Computed values

* orthorhombic CuGeO3 (Pmma), on the r2SCAN+U+rVV10 structure: r2SCAN+U+rVV10 with independent particles and HSE06's gap electronic contribution to the dielectric constant 3.56; vs experiment: electronic permittivity = 3 (along y)
* Co2 Na7 O6 (C2/c): r2SCAN+rVV10 spin moment at the Co site 2.48 μB, spin moment at the O site 0.26 μB
* C15 ZrZn2: LAK a-axis lattice constant 7.477 Å; vs experiment: a = 7.393 Å
* orthorhombic cobalt monophosphide: PBE+U elastic stiffness constant C33 304 GPa, elastic stiffness constant C44 95.3 GPa, elastic stiffness constant C66 110 GPa
* sodium trihydrogen selenite (P21/c): r2SCAN+D4 theoretical minimum direct band gap 4.90 eV; vs experiment: optical gap = 4.95 eV (α, single crystal, 293 K, optical absorption edge)
* infinite-layer LaNiO2: PBE+D3 volume 13 Å3/atom
* magnesite (magnesium carbonate): r2SCAN+rVV10 theoretical bandgap energy 5.8 eV
* half-Heusler HoNiSb: r2SCANh (remark: 4f levels left out) theoretical bandgap energy 0.7 eV; vs experiment: band gap = 0.15 eV (thermal activation gap)
* chromous orthosilicate (Fddd): optB88-vdW volume 11 Å3/atom; vs experiment: volume = 10.89 Å³/atom (diffraction)
* Ag5 Cs1 Te3 (P42/mnm): HSE06+D3 a-axis lattice constant 14.363 Å, lattice constant c 4.480 Å; vs experiment: a = 14.672, c = 4.601 Å (diffraction)
* P2 S8 Zn3 (P-4n2): vdW-DF2 a-axis lattice constant 8.020 Å, lattice constant c 9.456 Å; vs experiment: a = 7.823, c = 9.053 Å (diffraction)
* wurtzite magnesium telluride (P63mc): rev-vdW-DF2 a-axis lattice constant 4.591 Å, lattice constant c 7.455 Å; vs experiment: a = 4.54, c = 7.39 Å (wurtzite, 298 K)
* Bi4O3(BO3)2 (P21/c): r2SCAN0 a-axis lattice constant 11.059 Å, lattice parameter b 6.653 Å, lattice constant c 11.003 Å, lattice parameter β 91.11 °
* chalcopyrite silver gallium ditelluride: rVV10 (remark: without LO-TO splitting) maximum zone-center phonon frequency (no LO-TO splitting) 187 cm-1
* Ag1 Ti2 (I4/mmm): r2SCAN+D3 E_f 0.0 eV per atom; vs experiment: formation enthalpy = -6.901 kJ/mol, or -0.02384 eV/atom (powder, direct synthesis calorimetry)
* Ba2 Nb1 O6 Tb1 (I4/m): r2SCAN+D3 a-axis lattice constant 5.955 Å, lattice constant c 8.500 Å; vs experiment: a = 5.984, c = 8.482 Å (diffraction)